We ran DFT-r2SCAN on Ta2SrPbO6 (P4/mmm) (+0.75% biaxial strain in the (110) plane) and found that its V/N is 13 Å³ per atom.

When an ultrathin sheet of MoWS4 (+0.75% biaxial strain in its plane) is calculated with TPSS, the calculated E_g^dir is 1.761 eV.

We ran DFT-r2SCAN on spinel tin(IV) nitride (Fd-3m) (at 9 GPa) (remark: doubtful) and found that its hole eff. mass (directional harmonic avg.) is 0.817 m_0.

When Sn2S3Se (Ima2) (-1% biaxial strain in the (001) plane) is calculated with PBE+D3, the calculated energy band gap is 0.7 eV.

When W3ZrSi8 (Amm2) is calculated with DFT-PBE, the average DOS within approximately ±0.4 eV of the Fermi level is 0.444 states/eV per atom.

When HfZrSi2O8 (Pm) is calculated with SevenNet-l3i5 (machine-learned potential), the formation enthalpy is -3.0 eV atom⁻¹.

We ran DFT-PBE on Nb2ZrHfO8 (P2/m) and found that its average DOS within approximately ±0.4 eV of the Fermi level is 0.639 states/eV per atom.

We ran SevenNet-l3i5 (machine-learned potential) on Ga4Al2P3As3 (P3m1) and found that its second-order elastic constant C44 is 27.31 GPa, its ν_H is 0.285, its Vickers hardness predicted by an empirical model is 5.033 GPa, its polycrystalline longitudinal sound velocity is 5.229 km/s, its aggregate shear-wave velocity V_S is 2.866 km/s and its Debye temperature (elastic) is 338.6 K.

When Ca3GeP (Pm-3m) is calculated with DFT-PBEsol, the V/N is 30 Å³ per atom.

We ran SevenNet-0 (machine-learned potential) on Hg3Mg3BeSe7 (R3m) and found that its formation enthalpy is -0.7 eV atom⁻¹.

When Zn2PCl (P-4m2) is calculated with DFT-PBE, the formation enthalpy is -0.2 eV atom⁻¹.

When ZnPd2Ti (P4/mmm) is calculated with PET-OMAD-S (machine-learned potential), the V/N is 15 Å³ per atom.

When AgHgO (F-43m) is calculated with DFT-PBEsol, the average DOS within approximately ±0.2 eV of the Fermi level is 0.260 states/eV per atom and the average v_F is 6.394 10⁵ m/s.

We ran DFT-r2SCAN on Hf2BiNaO6 (Fm-3m) and found that its formation enthalpy is -2.8 eV atom⁻¹.

When cubic MoBaO3 is calculated with DFT-PBEsol, the ρ is 7.213 g cm⁻³, the mean NN distance is 2.174 Å, the a-axis lattice constant is 4.016 Å and the mean bond length between the Mo site and its 6 nearest neighbours is 2.008 Å. In the lab, it shows a density of 7.08 g/cm³ (cubic perovskite, theoretical density) and a = 4.04 Å (perovskite type).

We ran DFT-PBE on β-silicon nitride (+0.5% biaxial strain in the (0001) plane) and found that its strain perpendicular to the (0001) plane is -0.198 %.

When rhombohedral BTO is calculated with GW (G0W0 from PBE), the calculated E_g^dir is 4.205 eV. As measured, BaTiO3 (P4mm) has a smallest direct gap of 3.05 eV (298 K, optical absorption).

We ran LAK on GaZr2 (I4/mcm) and found that its V/N is 21 Å³ per atom. In experiments on GaZr2 (I4/mcm), the volume is 20.39 Å³/atom (diffraction).

We ran DFT-HSE06 on VZr3O8 (Pm-3m) (at 2 GPa) and found that its maximum local spin moment is 1.008 Bohr magnetons.

When SnTiCa2O6 (P4/mmm) is calculated with rigid-ion Morse (force field), the lowest zone-center optical phonon frequency (negative if imaginary) is 72.53 cm^-1.

When AgBiO2 (P4mm) is calculated with DFT-PBEsol (remark: doubtful: the cell is unstable against strain in DFT), the second-order elastic constant C11 is 68.55 GPa, the second-order elastic constant C12 is 148.8 GPa, the second-order elastic constant C13 is 42.86 GPa, the second-order elastic constant C33 is 54.77 GPa and the second-order elastic constant C44 is 11.10 GPa.

When ZnMg3O4 (R-3m) is calculated with DFT-PBEsol, the total (electronic + ionic) dielectric constant is 13.

When GeSi3 (C2/m) (at 2 GPa) is calculated with GFN1-xTB (tight binding), the V/N is 22 Å³ per atom.

We ran PET-MAD-S 1.6+D3(BJ) (machine-learned potential) on Al2GaInSc2N6 (C2) and found that its formation enthalpy is -1.2 eV atom⁻¹.